Computed values

According to MACE-MPA-0 (machine-learned potential), Ta2ZrSi3C6 (space group P3m1) has a volume of 12.8 Å³/atom. At the DFT-PBEsol level, BaMgCu2 (space group R3m) shows a volume of 24.4 Å³/atom. At the WC level, LuCu4In (space group F-43m) shows a volume of 14.8 Å³/atom. According to EAM (force field), MoSi2-type Ti2Pd (space group I4/mmm) has a volume of 17.2 Å³/atom. Measurements on Ti2Pd (I4/mmm) find a volume of 16.00 Å³/atom (diffraction).